cubic perovskite CsMgF3 | HSE06 | theoretical direct gap E_g^dir: 9.01 eV | density ρ: 4.77 g/cm3 | decomposition energy ΔE_d (compound minus competing phases): 65 meV per atom
hexagonal antiperovskite Ba3BiN | HSE06 | theoretical direct gap E_g^dir: 1.41 eV
tetragonal Ba2HfSe4 (I4/mmm) | HSE06 | theoretical direct gap E_g^dir: 1.39 eV
cubic BaIn2O4 (Fd-3m) | HSE06 | theoretical direct gap E_g^dir: 3.30 eV [lab value: BaIn2O4 (monoclinic, P21/c): band gap 2.8 eV (powder, diffuse reflectance)]
rhombohedral Ga2TiF6 (R3m) | GGA-PBEsol | theoretical direct gap E_g^dir: 2.66 eV
CsRbCl2 (Pmma) | HSE06 | theoretical direct gap E_g^dir: 6.58 eV
IrPS (P213) | HSE06 | theoretical direct gap E_g^dir: 3.21 eV | theoretical band gap with SOC: 2.62 eV | density ρ: 9.46 g/cm3 | decomposition energy ΔE_d (compound minus competing phases): 13 meV per atom [lab value: IrPS (pyrite type): density 9.4 g/cm³ (298 K, X-ray density)]
monoclinic Sr2HfSnO6 (P2_1/c) | r²SCAN | theoretical direct gap E_g^dir: 3.69 eV
tetragonal InSn2I5 (I4/mcm) | HSE06 | theoretical direct gap E_g^dir: 1.99 eV
α-BeCl2 | HSE06 | theoretical direct gap E_g^dir: 8.10 eV
rhombohedral NbSBr (R3m) | HSE06 | theoretical direct gap E_g^dir: 1.48 eV
monoclinic ZnAs2 | HSE06 | theoretical direct gap E_g^dir: 0.94 eV [lab value: band gap 0.9 eV (298 K)]
triclinic Ba(SeH)2 (P-1) | HSE06 | theoretical direct gap E_g^dir: 4.21 eV
hexagonal Cs5GeP3 (P-62m) | HSE06 | theoretical direct gap E_g^dir: 0.84 eV
rhombohedral Bi2S3 (R-3m) | HSE06 | theoretical direct gap E_g^dir: 1.34 eV [lab value: Bi2S3 (Pnma): smallest direct gap 1.7 eV (electrodeposited film)]
tetragonal CaZrF6 (P4_2/m), NSP calculation | r²SCAN | theoretical direct gap E_g^dir: 7.31 eV
tetragonal Sr2H2IBr (P4mm) | HSE06 | theoretical direct gap E_g^dir: 4.53 eV
orthorhombic BaCaSn2O6 (Pmc2_1) | HSE06 | theoretical direct gap E_g^dir: 3.44 eV | theoretical band gap with SOC: 3.40 eV | density ρ: 6.38 g/cm3 | decomposition energy ΔE_d (compound minus competing phases): 45 meV per atom
tetragonal Li2HgO2 (I4/mmm) | HSE06 | theoretical direct gap E_g^dir: 2.12 eV
cubic Mg2Si | r²SCAN | theoretical direct gap E_g^dir: 2.48 eV [lab value: smallest direct gap 2.17 eV]
rhombohedral PbHgS2 (R-3m) | r²SCAN | theoretical direct gap E_g^dir: 1.14 eV
BiAsTeSe2 (R3m) | rev-vdW-DF2 | theoretical direct gap E_g^dir: 0.05 eV
Mg4Nb2O9 (P-3c1) | HSE06 | theoretical direct gap E_g^dir: 5.38 eV | density ρ: 4.41 g/cm3
apatite-type Sr5(AsO4)3Cl | HSE06 | theoretical direct gap E_g^dir: 6.05 eV
Ge2As2Se3S2 (P-3m1) | vdW-DF-cx | theoretical direct gap E_g^dir: 0.62 eV
monoclinic NbSe2IBr (Cm) | HSE06 | theoretical direct gap E_g^dir: 1.87 eV
hexagonal Ca2CuPBr2 (P6_3/mmc) | HSE06 | theoretical direct gap E_g^dir: 2.53 eV
trigonal MoSeS (P-3m1) | HSE06+D3 | theoretical direct gap E_g^dir: 2.15 eV | density ρ: 6.47 g/cm3 | decomposition energy ΔE_d (compound minus competing phases): 10 meV per atom
rhombohedral HoCuSnCl6 (R3) | HSE06 (remark: 4f levels left out) | theoretical direct gap E_g^dir: 4.00 eV
hexagonal LiF (P6_3mc) | HSE06 | theoretical direct gap E_g^dir: 10.08 eV [lab value: LiF (Fm-3m): band gap 13.6 eV (direct)]
orthorhombic AgCuWSe4 (I222) | HSE06 | theoretical direct gap E_g^dir: 2.12 eV
K2MgBr2Cl2 (I4/mmm) | HSE06 | theoretical direct gap E_g^dir: 5.82 eV